Q: What does r2SCAN give for ScTi4N5 (space group I4/m, No. 87)?
A: The bulk modulus is 278 GPa.

Q: What does r2SCAN give for SrBi3 (space group Pm-3m)?
A: The bulk modulus is 46 GPa.

Task: estimate the r2SCAN+rVV10 result for ordered Sn0.5Si0.5C (space group Pna2_1, No. 33).
Answer: bulk modulus 183 GPa

Task: estimate the r2SCAN result for Zr3Ge (space group P4_2/n, No. 86).
Answer: bulk modulus 116 GPa

Task: estimate the r2SCAN result for Co2ZnSi (space group P4/mmm, No. 123).
Answer: bulk modulus 197 GPa

Task: estimate the r2SCAN result for Mn3CoB4 (space group Pm, No. 6).
Answer: bulk modulus 260 GPa

Q: What does PBEsol give for Y2Fe2Si2C (space group C2/m)?
A: The bulk modulus is 139 GPa.

Task: estimate the r2SCAN result for ReO3-type aluminum trifluoride.
Answer: bulk modulus 136 GPa
Measurements on AlF3 (R-3c) find a bulk modulus of 53.06 GPa (powder, 295 K, diamond-anvil X-ray diffraction).

Q: What does r2SCAN give for Ag2CdSiSeS3 (space group Cm, No. 8)?
A: The bulk modulus is 59 GPa.

Q: What does r2SCAN give for Th3P4-type La3Te4?
A: The bulk modulus is 54 GPa.
Experiment gives it a bulk modulus of 50 GPa (experimental value quoted in Table 1).

Task: estimate the r2SCAN+rVV10 result for MgHgSeS (space group P3m1, No. 156).
Answer: bulk modulus 55 GPa

Q: What does r2SCAN give for Ba7Pd5 (space group C2/m)?
A: The bulk modulus is 25 GPa.

Q: What does r2SCAN give for Ba8In2Ga (space group C2/m)?
A: The bulk modulus is 15 GPa.

Q: What does r2SCAN give for Y166 (space group P6/mmm, No. 191)?
A: The bulk modulus is 58 GPa.

Q: What does PBEsol give for BaRhBi (space group C2/m, No. 12)?
A: The bulk modulus is 42 GPa.

Task: estimate the r2SCAN result for RbAgPS3 (space group C2/m, No. 12).
Answer: bulk modulus 17 GPa

Q: What does r2SCAN give for Pr3GaSe2 (space group C2/m, No. 12)?
A: The bulk modulus is 64 GPa.

Task: estimate the r2SCAN+rVV10 result for Ag2MgGeO4 (space group Pc, No. 7).
Answer: bulk modulus 98 GPa

Task: estimate the PBEsol result for Hf5GaSn3 (space group P6_3/mcm, No. 193).
Answer: bulk modulus 126 GPa

Q: What does r2SCAN give for MnFeGa2 (space group P4/mmm)?
A: The bulk modulus is 122 GPa.

Q: What does r2SCAN+rVV10 give for Na2ZnGeO4 (space group Pc, No. 7)?
A: The bulk modulus is 79 GPa.

Task: estimate the r2SCAN result for MnFeAl (space group P4/nmm).
Answer: bulk modulus 107 GPa

Q: What does r2SCAN give for tristrontium silicate (space group P6_3mc, No. 186)?
A: The bulk modulus is 90 GPa.

Q: What does r2SCAN give for indium vanadate-I?
A: The bulk modulus is 131 GPa.
As measured, InVO4 (CrVO4-type, Cmcm) has a bulk modulus of 69 GPa.

Q: What does r2SCAN+rVV10 give for ordered Hg0.75Zn0.25S (space group P-43m, No. 215)?
A: The bulk modulus is 66 GPa.

Q: What does r2SCAN give for Ag2In (space group P42/mnm)?
A: The bulk modulus is 83 GPa.

Task: estimate the r2SCAN result for barium uranate (space group Pbcm, No. 57).
Answer: bulk modulus 100 GPa

Task: estimate the r2SCAN+rVV10 result for CsNaAg2Te2 (space group P-3m1).
Answer: bulk modulus 31 GPa

Q: What does r2SCAN give for ZrMoN2 (space group Pnma, No. 62)?
A: The bulk modulus is 292 GPa.

Q: What does r2SCAN give for RbPd5Sb3 (space group Cmcm, No. 63)?
A: The bulk modulus is 86 GPa.

Q: What does r2SCAN+rVV10 give for CaHgCd2Se4 (space group I-42m, No. 121)?
A: The bulk modulus is 48 GPa.

Task: estimate the r2SCAN+rVV10 result for CuMgInTe3 (space group C222_1, No. 20).
Answer: bulk modulus 47 GPa